Calculated properties

PtAg3 in Pm-3m by r²SCAN -> V/N 16.6 Å³/atom
Mg2GeS4 in Fd-3m by GGA-PBEsol -> V/N 19.4 Å³/atom
tetragonal Hf2N2O in I4/mmm by r²SCAN -> V/N 17.1 Å³/atom
monoclinic V3C2N in C2/m by GFN1-xTB (tight binding) -> V/N 8.6 Å³/atom
Mn3Pt2 in P4/mmm, -1% uniaxial strain along [100] by r²SCAN (remark: not the ground state; doubtful) -> V/N 15.0 Å³/atom
tetragonal CaMgAg4Se8 in I-4 by TM -> V/N 22.6 Å³/atom
tetragonal TaPt3Zn2 in P4/mmm by HSE -> V/N 14.9 Å³/atom
trigonal Bi2H2ClI3 in P3m1 by PET-OMat-S+D3(BJ) (machine-learned potential) -> V/N 25.7 Å³/atom
tetragonal MgSnZn2Te4 in I-4 by HSE12+SOC -> V/N 33.9 Å³/atom
monoclinic HfTiSe4 in P2/m, 4 GPa by r²SCAN+D3(BJ) -> V/N 21.5 Å³/atom
monoclinic BeCuF4 in P2_1/c by HSE -> V/N 9.6 Å³/atom
tetragonal potassium tetrafluoroaurate (KAuF4) in I4/mcm by GGA-PBEsol -> V/N 17.3 Å³/atom [lab value: volume = 17.01 Å³/atom (diffraction)]
tetragonal Gd2BiO2 in I4/mmm, biaxially strained by +2% in the (001) plane by HSE -> V/N 21.5 Å³/atom
tetragonal HfNiAg in I4mm by BEEF-vdW -> V/N 16.8 Å³/atom
rhombohedral Cd3ZnS2Te2 in R3m by HSE -> V/N 28.6 Å³/atom
Ca4PCl5 in C2/m by GGA-PBEsol -> V/N 26.7 Å³/atom